DFT results

With vdW-DF-cx, we obtain for MnSiO3 clinopyroxene (remark: in its own antiferromagnetic order) a magnetization M of 0.0 Bohr magnetons per atom. With rev-vdW-DF2, we obtain for rock salt GdN a magnetization M of 3.5 Bohr magnetons per atom. In experiments on it, the saturation moment per atom is 3.3 μB (0 K). Calculations on hexagonal close-packed Lu with LAK yield a magnetization M of 0.6 Bohr magnetons per atom. With BEEF-vdW, we obtain for α-LiFePO4 (remark: in its own antiferromagnetic order) a magnetization M of 0.0 Bohr magnetons per atom. Experiment gives it a saturation moment per atom of 0.6286 μB (orthorhombic olivine, single crystal, in a saturating field, 5 K, pulsed-field magnetization). Calculations on C15 ZrV2 (Fd-3m, no. 227) with r2SCAN+rVV10 (remark: in its own antiferromagnetic order) yield a magnetization M of 0.0 Bohr magnetons per atom. With RPBE, we obtain for Cr2N (P-31m, no. 162) (remark: in its own antiferromagnetic order) a magnetization M of 0.0 Bohr magnetons per atom. With revPBE, we obtain for Eu9MgB20O41S2 (P6_3/m, no. 176) a magnetization M of 0.8 Bohr magnetons per atom. Calculations on orthorhombic Cr7C3 with revTPSS yield a magnetization M of 0.0 Bohr magnetons per atom. With DFT (LDA), we obtain for CeMoO4Cl (Pc) a magnetization M of 0.1 Bohr magnetons per atom. Calculations on Mn3O4 (I41/amd) with vdW-DF2 (remark: in its own antiferromagnetic order) yield a magnetization M of 0.0 Bohr magnetons per atom. In experiments on it, the saturation moment per atom is 0.264 μB (body-centred tetragonal, 0 K). With rev-vdW-DF2, we obtain for Heusler Ru2MnSi (Fm-3m) (remark: in its own antiferromagnetic order) a magnetization M of 0.0 Bohr magnetons per atom. Calculations on DyFeO3 (Pnma, no. 62) with PBE+U (remark: in its own antiferromagnetic order; 4f moments left out) yield a magnetization M of 0.0 Bohr magnetons per atom.